Computed values

A neutral O vacancy (next to 1 Nb) in VNbW2O10 (space group P4mm) (28-atom cell) was studied in HSE06 (remark: doubtful), where its theoretical widest band gap in the vicinity of the Fermi level equals 1.849 eV and its total spin magnetic moment of the cell equals 2 μB.

Within HSE06, a Cd dopant on an Al site in Ga2AlN3 (space group No. 9) (1 in 6) (remark: doubtful: the cell isn't fully relaxed) is found to have a theoretical widest band gap in the vicinity of the Fermi level of 2.697 eV, a theoretical energy separation between the highest filled and lowest empty states of 0.000 eV, a total spin magnetic moment of the cell of 1 μB and a largest on-site spin moment of 0.273 μB. When Ga2AlN3 (alloy, P63mc) is measured, the band gap is 4.09 eV (film, photoluminescence peak).

Within LDA, Bi substituting for Sn in CdSnO3 (space group Pnma) (1 in 8) is found to have a theoretical widest band gap in the vicinity of the Fermi level of 0.876 eV and a theoretical energy separation between the highest filled and lowest empty states of 0.000 eV. In experiments on undoped CdSnO3 (Pnma), the band gap is 3.0 eV (powder).

Within r2SCANh, a F dopant on an O site (3-fold site) in Rb2H2SeO2Cl4 (space group No. 36) (1 in 8) is found to have a theoretical widest band gap in the vicinity of the Fermi level of 2.188 eV, a theoretical energy separation between the highest filled and lowest empty states of 2.188 eV, a total spin magnetic moment of the cell of 1 μB and a largest on-site spin moment of 0.461 μB.

C3N (space group No. 65) was studied in r2SCAN0 (remark: doubtful: the k-mesh, or the interpolation on it, may be too coarse), where its theoretical widest band gap in the vicinity of the Fermi level equals 0.507 eV and its theoretical energy separation between the highest filled and lowest empty states equals 0.507 eV.

ordered Mg0.4Cd0.2Zn0.4O (space group No. 166) was studied in PBEsol, where its theoretical widest band gap in the vicinity of the Fermi level equals 1.491 eV and its theoretical energy separation between the highest filled and lowest empty states equals 1.491 eV.

Zn8CdSe9 (space group No. 8) (middle pair) was studied in HSE06, where its theoretical widest band gap in the vicinity of the Fermi level equals 2.196 eV, its theoretical energy separation between the highest filled and lowest empty states equals 2.196 eV and its E_int of the pair (< 0 for attraction) equals -0.049 eV.

Within HSE06, TlCoBiCl6 (space group No. 149) is found to have a theoretical widest band gap in the vicinity of the Fermi level of 3.968 eV, a theoretical energy separation between the highest filled and lowest empty states of 3.968 eV and a largest on-site spin moment of 2.736 μB.

Within PBE0@PBE, a neutral Zn-on-Cd antisite defect in ordered Zn0.25Cd0.75Se (space group No. 215) (32-atom cell) is found to have a theoretical widest band gap in the vicinity of the Fermi level of 2.186 eV and a theoretical energy separation between the highest filled and lowest empty states of 2.186 eV.

Within PBEsol, a Ca dopant on a K site in KIn2ClBr2 (space group No. 139) (1 in 5) is found to have a theoretical widest band gap in the vicinity of the Fermi level of 1.472 eV and a theoretical energy separation between the highest filled and lowest empty states of 0.000 eV.

scandium(III) telluride (Sc2Te3) (space group No. 2) was studied in HSE06, where its theoretical widest band gap in the vicinity of the Fermi level equals 0.965 eV and its theoretical energy separation between the highest filled and lowest empty states equals 0.965 eV.

Within BEEF-vdW, a Fe dopant on a Si site in orthorhombic zinc silicon nitride (1 in 8) (remark: doubtful) is found to have a theoretical widest band gap in the vicinity of the Fermi level of 0.673 eV.

A S dopant on a Cl site (12-fold site) in Ba2SrCl6 (space group No. 189) (5.56% S) was studied in DD-r2SCANH (remark: doubtful), where its theoretical widest band gap in the vicinity of the Fermi level equals 3.789 eV.

Zn3Se2Te (space group No. 156) was studied in PBEsol, where its theoretical widest band gap in the vicinity of the Fermi level equals 0.412 eV and its theoretical energy separation between the highest filled and lowest empty states equals 0.412 eV.

Within HISS, a Pt dopant on a Si site in strontium metasilicate (SrSiO3) (space group No. 221) (1 in 8) is found to have a theoretical widest band gap in the vicinity of the Fermi level of 4.793 eV and a theoretical energy separation between the highest filled and lowest empty states of 4.793 eV.

A neutral In vacancy (site 3 of 3) in In3Al2N3P2 (space group Cm) (30-atom cell) was studied in mTASK, where its theoretical widest band gap in the vicinity of the Fermi level equals 0.486 eV and its theoretical energy separation between the highest filled and lowest empty states equals 0.486 eV.

ScGeNbO6 (space group No. 102) was studied in HSE06, where its theoretical widest band gap in the vicinity of the Fermi level equals 3.726 eV and its theoretical energy separation between the highest filled and lowest empty states equals 3.726 eV.

Within AM05, a neutral missing Zn atom (next to 2 S and 2 Se) in Cd2ZnSSe2 (space group No. 6) (48-atom cell) is found to have a theoretical widest band gap in the vicinity of the Fermi level of 1.005 eV and a theoretical energy separation between the highest filled and lowest empty states of 0.000 eV.

An As dopant on an O site (5-fold site) in Sr2ZrO4 (space group No. 55) (1 in 16) was studied in HISS, where its theoretical widest band gap in the vicinity of the Fermi level equals 1.865 eV, its theoretical energy separation between the highest filled and lowest empty states equals 1.865 eV, its total spin magnetic moment of the cell equals 1 μB and its largest on-site spin moment equals 0.529 μB.

A neutral Se-on-Sn antisite (site 2 of 4) in Sn4GeS4Se6 (space group P3m1) (45-atom cell) was studied in r2SCAN0, where its theoretical widest band gap in the vicinity of the Fermi level equals 1.622 eV and its theoretical energy separation between the highest filled and lowest empty states equals 1.622 eV.

Within DD-PBE0, ordered Sr0.75Ca0.25O (space group No. 221) is found to have a theoretical widest band gap in the vicinity of the Fermi level of 5.909 eV and a theoretical energy separation between the highest filled and lowest empty states of 5.909 eV.

Within HSE06, a neutral missing Al atom (site 6 of 6) in ordered Ga0.25Al0.75As (space group No. 156) (64-atom cell) (remark: doubtful: the moment doesn't fit the electron count, so bands are partly filled on this k-mesh) is found to have a theoretical widest band gap in the vicinity of the Fermi level of 0.921 eV, a theoretical energy separation between the highest filled and lowest empty states of 0.000 eV, a total spin magnetic moment of the cell of 1.5 μB and a largest on-site spin moment of 0.297 μB. As measured, undoped Ga0.25Al0.75As (alloy, F-43m) has a band gap of 2.0 eV (300 K, indirect, Schottky barrier photoresponse).

Within HSE06, In6P4AsSb (space group No. 5) is found to have a theoretical widest band gap in the vicinity of the Fermi level of 0.877 eV and a theoretical energy separation between the highest filled and lowest empty states of 0.877 eV.

Within rSCAN, a neutral S self-interstitial in barium sulfide (BaS) (space group No. 166) (under +0.8% of biaxial strain in the (111) plane, 32-atom cell) is found to have a theoretical widest band gap in the vicinity of the Fermi level of 2.245 eV and a theoretical energy separation between the highest filled and lowest empty states of 2.245 eV. In experiments on undoped BaS (rock salt, Fm-3m), the band gap is 3.78 eV (indirect).

Within PBEsol, a Sn dopant on an As site (6-fold site) in BaAs2O6 (space group No. 15) (1 in 8) is found to have a theoretical widest band gap in the vicinity of the Fermi level of 3.258 eV and a theoretical energy separation between the highest filled and lowest empty states of 0.000 eV.

Within rev-vdW-DF2, Se substituting for Zn in LiNbO3-type ZnGeO3 (space group R3c) (1 in 8) is found to have a theoretical widest band gap in the vicinity of the Fermi level of 1.864 eV and a theoretical energy separation between the highest filled and lowest empty states of 0.063 eV.

Within HSE06, As substituting for O in rutile SnO2 (space group P42/mnm) (6.25% As) (remark: doubtful) is found to have a theoretical widest band gap in the vicinity of the Fermi level of 0.912 eV. Experiment gives undoped SnO2 (rutile, P42/mnm) a band gap of 3.7 eV.

A neutral Ti-on-Sn antisite in Ba2TiSnO6 (space group Fm-3m) (40-atom cell) was studied in PBEsol, where its theoretical widest band gap in the vicinity of the Fermi level equals 2.851 eV and its theoretical energy separation between the highest filled and lowest empty states equals 2.851 eV.

Within r2SCAN+D3(BJ), a neutral Br interstitial in HgBr2 (space group P-3m1) (27-atom cell) is found to have a theoretical widest band gap in the vicinity of the Fermi level of 0.700 eV and a theoretical energy separation between the highest filled and lowest empty states of 0.000 eV. When undoped HgBr2 (Cmc21) is measured, the band gap is 3.6 eV.

A neutral Cd vacancy (site 2 of 4) in Cd4Se3Te (space group Pm) (32-atom cell) was studied in r2SCAN+rVV10, where its theoretical widest band gap in the vicinity of the Fermi level equals 1.145 eV and its theoretical energy separation between the highest filled and lowest empty states equals 0.000 eV.

A Ba dopant on a La site in lanthanum indate (LaInO3) (space group No. 194) (1 in 6) was studied in optB88-vdW, where its theoretical widest band gap in the vicinity of the Fermi level equals 2.214 eV and its theoretical energy separation between the highest filled and lowest empty states equals 0.000 eV.

Within LDA, a neutral In vacancy in YInSe3 (space group P3m1) (35-atom cell) (remark: doubtful) is found to have a theoretical widest band gap in the vicinity of the Fermi level of 0.763 eV.